First-principles data

At the DFT-r2SCAN level, spinel zinc gallium oxide (under an applied pressure of 1.5 GPa) shows a calculated energy gap of 3.2 eV.

At the DFT (LDA) level, BiTeO [I4/mmm] (on the lattice of BiSeO) shows a calculated energy gap of 0.0 eV.

According to r2SCAN+rVV10, TiNbAu [P4/nmm] has a calculated energy gap of 0.0 eV.

According to HSE12+SOC, Ga3Mg2SiY6 [#107] has a calculated energy gap of 0.0 eV.

At the PBEsol+D3 level, Sr2Si3GeO10 [P-1] (on the lattice of Ca2Si3GeO10) shows a calculated energy gap of 4.3 eV.

According to WC, ZrO2 [P42/nmc] (+4.5% shear strain between [100] and [001]) has a calculated energy gap of 4.0 eV. As measured, unstrained ZrO2 (tetragonal, P42/nmc) has a band gap of 5.8 eV.

At the DFT-PBEsol level, cubic perovskite NbO3Sr shows a calculated energy gap of 0.0 eV.

At the SCAN+rVV10 level, Na2CdSiSe2Te2 [C2] shows a calculated energy gap of 1.4 eV.

At the DFT-PBEsol level, Ag2Ga2STe3 [#5] (under an applied pressure of 1.5 GPa) shows a calculated energy gap of 0.5 eV.

According to DFT-HSE06, AlSi2Sr [#164] has a calculated energy gap of 0.0 eV.

According to DFT-HSE06, Hf2HgPt2Zn [#12] (+0.8% (001) biaxial strain) has a calculated energy gap of 0.0 eV.

According to DFT-PBEsol, YSeO3F [P21/m] (+0.75% uniaxial strain along [100]) has a calculated energy gap of 3.8 eV.

At the DFT-HSE06 level, Ga2In3N5 [#160] shows a calculated energy gap of 1.0 eV.

According to rVV10, SbSiTe3 [#148] has a calculated energy gap of 0.3 eV. Measurements on it find a band gap of 0.6 eV (powder, optical absorption edge).

According to SCAN+rVV10, orthorhombic stannous sulfide [#62] (+1% (100) biaxial strain) has a calculated energy gap of 1.3 eV. In experiments on unstrained SnS (Pnma), the band gap is 1.07 eV.

At the DFT-HSE06 level, Pd2AgSn [P4/mmm] (on the lattice of Au2AgSn) shows a calculated energy gap of 0.0 eV.

At the HSE12s+SOC level, Nb2PtS8Ti [#156] (under biaxial strain of +2.4% in the (0001) plane, other dimensions fixed) shows a calculated energy gap of 0.0 eV.

According to DFT-HSE06, NaIr2 [Fd-3m] has a calculated energy gap of 0.0 eV.

At the DFT-HSE06 level, C6MoSi5 [#156] shows a calculated energy gap of 0.0 eV.

At the r2SCAN+rVV10 level, magnesium metagermanate [#11] shows a calculated energy gap of 3.7 eV. Measurements on MgGeO3 (Pbca) find an optical gap of 5.68 eV (polycrystal, 295 K, diffuse reflectance).

At the DFT-HSE06 level, KNaS [#62] (using the KCuS cell parameters) shows a calculated energy gap of 2.7 eV.

According to DFT-HSE06, FNa3Te [#221] (-0.8% (001) biaxial strain) has a calculated energy gap of 3.2 eV.

According to DFT-HSE06, AuCsSe3 [#15] has a calculated energy gap of 1.9 eV.

At the HSE06+D3(BJ) level, Cl4O4Sc3V [#42] shows a calculated energy gap of 3.3 eV.